Simulation summary

crystal & symmetry & system & theory & remark & result & expt. \\
\hline
Pb$_{2}$CdTe$_{3}$ & I4/mmm & - & GGA-PBEsol & - & compression modulus 46 GPa & - \\
PrAg7O12 & Im-3 & - & r²SCAN & - & atomic volume 12 A^3/atom & - \\
Fe$_{2}$Ga$_{2}$S$_{5}$ & P-3m1 & - & HSE & not the ground state & theoretical E$_{g}$ 1.7 eV & - \\
IrGe & Pnma & +5.4% shear strain between [100] and [001] & GGA-PBEsol & - & theoretical E$_{g}$ 0.0 eV & unstrained IrGe (Pnma): band gap = 0 eV (a metal, no gap) \\
LiAgIn$_{2}$Se$_{4}$ & I-4 & - & HSE & - & atomic volume 27 A^3/atom & - \\
BaCuTe$_{2}$ & P4/nmm & -0.5% biaxial strain in the (001) plane & GGA-PBEsol & - & density of states within about 0.2 eV of the Fermi energy 0.201 states/eV per atom; strain energy 0.426 meV atom⁻¹; mean biaxial stress (tension positive) -0.507 GPa & - \\
CrRu3 & Pm-3m & - & LAK & - & density of states within about 0.2 eV of the Fermi energy 1.042 states/eV per atom; avg. Fermi velocity v$_{F}$ 4.549 10⁵ m/s & - \\
Mn$_{5}$Co$_{6}$Ga & Cmmm & - & vdW-DF-cx & - & net spin moment 1.7 μ_B/atom & - \\